ZrCu2Zn (Fm-3m): calculated and measured properties

Volume
- calculated, LDA: 13.84 Å³/atom
- calculated, r2SCAN+SOC: 14.61 Å³/atom
- calculated, r2SCAN+rVV10: 14.44 Å³/atom
- calculated, r²SCAN: 14.61 Å³/atom
- calculated, PBE: 15.04 Å³/atom
- calculated, optB88-vdW: 14.99 Å³/atom
- calculated, vdW-DF-C09: 14.14 Å³/atom
- calculated, rMS-RPBEl: 14.72 Å³/atom
- calculated, r2SCAN+D3(BJ): 14.32 Å³/atom
- calculated, PET-OMAD-S (machine-learned potential): 14.35 Å³/atom
- calculated, WC: 14.21 Å³/atom
- calculated, mBEEF: 14.62 Å³/atom
- calculated, HSE06: 14.93 Å³/atom
- calculated, PBEsol: 14.35 Å³/atom
- lab: 14.75 Å³/atom (diffraction)

Lattice constant a
- calculated, PBEsol: 6.128 Å
- calculated, r²SCAN: 6.161 Å
- lab: 6.18 Å (diffraction)